DFT results

crystal  space group  case  measured  method  remark  result
gamma-copper(I) iodide  F-43m, No. 216  -  bulk modulus 35.5 GPa  GGA-PBEsol  -  bulk modulus K 51 GPa
magnesite (MgCO3)  R-3c  +1% biaxial strain in the (0001) plane  -  GGA-PBEsol  -  conduction-band effective mass 1.17 m_e
cadmium chloride (CdCl₂)  Pnnm, No. 58  -  -  GGA-PBE  -  Debye temperature from elastic constants 195.0 K
Nb₃Ag  Cmmm, No. 65  -  -  GGA-PBEsol  -  electron-phonon resistivity at 300 K 17.1 micro-ohm cm
WNb₃  P4/mmm, No. 123  -  -  r²SCAN  without LO-TO splitting  top zone-centre optical mode 237 cm⁻¹
CuAu-I-type Ga₂AsSb  -  -  -  MS2  -  V/N 25.7 Å³/atom
Ruddlesden-Popper strontium orthotitanate  -  at p = 2 GPa  Sr2TiO4 (I4/mmm) at ambient pressure: volume 13.58 Å³/atom (diffraction)  GGA-PBEsol  -  V/N 13.3 Å³/atom
PdAuSiSb  P3m1, No. 156  -  -  GGA-PBEsol  -  formation energy per atom -0.16 eV per atom
B1 rubidium chloride  -  -  Poisson's ratio 0.29 (cubic, 293 K, polycrystal average from single-crystal data), longitudinal speed of sound 3.093 km/s (NaCl structure, polycrystal, derived from elastic constants and density, VRH average), transverse speed of sound 1.65 km/s (298 K), Debye temperature 165 K (calorimetric, limit T to 0 K)  PET-OMAD-S (machine-learned potential)  -  Voigt-Reuss-Hill Poisson ratio ν_VRH 0.280; longitudinal wave speed cL in a polycrystal 3.100 km/s; polycrystalline shear wave velocity 1.713 km/s; Debye temperature from elastic constants 173.7 K
InAl₂N₃  I-4m2, No. 119  (001) in-plane biaxial strain of -4.5%, no out-of-plane cell relaxation  -  GLLB-SC  doubtful  harmonic mean of the directional hole effective masses 0.653 m_e
sphalerite zinc telluride  -  ε_biax = +3% in the (001) plane  unstrained ZnTe (cubic, F-43m): density 5.636 g/cm³ (single crystal, 298 K)  GGA-PBEsol  -  crystallographic density Dx 5.616 g/cm^3; average nearest-neighbor distance ⟨dNN⟩ 2.649 Å; shortest Te–X distance (X in the first shell) 2.649 Å; largest Te–ligand distance in the first coordination shell 2.649 Å; strain along the (001) plane normal -3.542 %
RuIrAgCu  P3m1, No. 156  -  -  r²SCAN  -  bulk modulus K 205 GPa
CuAu-ordered Ga₂PAs  P-4m2, No. 115  ε_biax = -2% in the (001) plane  unstrained Ga2PAs (alloy, F-43m): band gap 2.0 eV (300 K)  HSE06  -  calculated band-gap energy 1.67 eV
HfSiSe₄  I4₁/amd, No. 141  -  -  GGA-PBEsol  without LO-TO splitting  top zone-centre optical mode 465 cm⁻¹
ScC2  P6/mmm  -  -  r²SCAN  -  crystallographic density Dx 4.570 g/cm^3; average nearest-neighbor distance ⟨dNN⟩ 1.890 Å; lattice parameter along the a axis 2.766 Å; unit-cell parameter c 3.784 Å; ⟨d⟩ from the C site to its 3 NNs 1.597 Å
w-BN  P63mc  -  BN (F-43m): volume 5.91 Å³/atom (diffraction)  PBE+D3(BJ)  -  V/N 5.9 Å³/atom
AuCuIn  F-43m, No. 216  -  -  GGA-PBEsol  -  directionally averaged resistivity–mean free path product 8.392 10⁻¹⁶ Ω m²
rocksalt hafnium nitride  Fm-3m, No. 225  -  volume 11.53 Å³/atom (diffraction)  PET-OMat-S (machine-learned potential)  -  V/N 11.6 Å³/atom
calcium thioaluminate (CaAl₂S₄)  I-4, No. 82  -  -  PET-OMat-S (machine-learned potential)  doubtful: it relaxed to a cell whose proportions differ from the given one's by over 8%  V/N 24.0 Å³/atom
zincblende cadmium sulfide  -  ε_biax = -2.25% in the (111) plane  unstrained CdS (wurtzite, P63mc): hole mass 0.8 m_e  GLLB-SC  -  harmonic mean of the directional hole effective masses 0.404 m_e
Ti2CO  R-3m  -  -  GGA-PBEsol  -  crystallographic density Dx 5.256 g/cm^3; average nearest-neighbor distance ⟨dNN⟩ 2.110 Å; lattice parameter along the a axis 3.004 Å; unit-cell parameter c 15.01 Å; ⟨d⟩ from the O site to its 6 NNs 2.201 Å
TaVN2  P-6m2  -  -  GGA-PBEsol  -  calculated band-gap energy 0.00 eV
LiCaF3  Pm-3m  -  -  GGA-PBEsol  -  V/N 10.1 Å³/atom
rocksalt lithium chloride  Fm-3m, No. 225  at p = 2 GPa  -  r²SCAN  doubtful  conduction-band effective mass 0.47 m_e
Cu3Au-type Pt₃Sn  -  at p = 12 GPa  -  optB88-vdW  -  calculated band-gap energy 0.00 eV
tetragonal silicon disulfide  -  ε_biax = -4.5% in the (001) plane  -  GGA-PBEsol  -  Voigt–Reuss–Hill shear modulus 21.77 GPa; Young's modulus (Voigt–Reuss–Hill average) 52.96 GPa; elastic constant C11 56.98 GPa; elastic constant C12 0.24 GPa; elastic constant C13 33.94 GPa
HfWCN  P3m1  -  -  GGA-PBEsol  -  directionally averaged resistivity–mean free path product 15.43 10⁻¹⁶ Ω m²; basal-plane ρλ 10.77 10⁻¹⁶ Ω m²; ρ0λ along c 115.9 10⁻¹⁶ Ω m²; Voigt-Reuss-Hill Poisson ratio ν_VRH 0.239; longitudinal wave speed cL in a polycrystal 6.248 km/s; polycrystalline shear wave velocity 3.657 km/s
beryllium carbide (Be₂C)  Fm-3m, No. 225  ε_biax = -3% in the (001) plane  -  HSE06@PBE  -  calculated band-gap energy 1.70 eV
W₂Al₃  I4/mmm, No. 139  -  -  GGA-PBEsol  -  elastic constant C33 291.4 GPa; elastic constant C44 110.8 GPa; free-carrier plasma energy averaged over all directions 4.537 eV; in-plane Drude plasma frequency 4.765 eV; ħω_p,c 4.043 eV; directionally averaged resistivity–mean free path product 12.15 10⁻¹⁶ Ω m²
zincblende SiGe  -  ε_biax = -1.6% in the (001) plane  -  LDA  -  softest optical mode frequency at q = 0 (negative if unstable) 424.6 cm⁻¹
GaAlSb2  C222  -  -  SevenNet-l3i5 (machine-learned potential)  without LO-TO splitting  top zone-centre optical mode 211 cm⁻¹
AlB₂P₂As  I-4m2, No. 119  +1% uniaxial strain parallel to [001]  -  LDA  -  V/N 14.7 Å³/atom